Calculations on YCrO<sub>3</sub> (yttrium chromite) [No. 62] with MACE-MPA-0+D3(BJ) (machine-learned potential) (remark: not the ground state) yield a volume of 11 Å³ per atom.
Calculations on ordered Ge<sub>0.5</sub>Sn<sub>0.5</sub>Cl<sub>2</sub> [No. 12] with rev-vdW-DF2 yield a mean electron effective mass of 0.56 electron masses.
Calculations on NbZrSi2O8 [I-4m2] with PBE yield a calculated band gap of 0.0 eV.
Calculations on ZrCl<sub>4</sub> (zirconium tetrachloride) [No. 13] (-2.4% isotropic strain within the (010) plane) with PBE+D3(BJ) yield a volume of 27 Å³ per atom. Experimentally, unstrained ZrCl4 (P2/c) has a volume of 27.82 Å³/atom (diffraction).
Calculations on PtPdSi<sub>2</sub> [No. 26] (uniaxial strain ∥ [010]: +1.5%) with PBE yield a longest distance from Si to its first shell of neighbours of 2.834 Å and a mean transverse strain of -0.535 %.
With PBE+D3(BJ), we obtain for GaSiGe<sub>2</sub> [No. 1] (P1-ordered, unlike-pair fraction 50%) (remark: doubtful: it includes the strain energy of another functional's geometry) an energy relative to the P2 order of -5.753 meV/atom.
With LDA, we obtain for LiAlPb<sub>2</sub>O<sub>6</sub> [No. 123] (remark: doubtful: it includes the strain energy of another functional's geometry) a formation energy of -0.9 eV per atom.
With PBEsol, we obtain for ordered Zr<sub>0.5</sub>Ti<sub>1.5</sub>VN<sub>3</sub> [No. 25] (-1.6% isotropic strain within the (001) plane) a lattice constant a of 2.943 Å, a lattice constant b of 4.177 Å, a lattice constant c of 9.080 Å, a density of 6.259 g/cm³, a mean distance to the nearest neighbour of 2.063 Å and a shortest distance from N to its first shell of neighbours of 2.014 Å.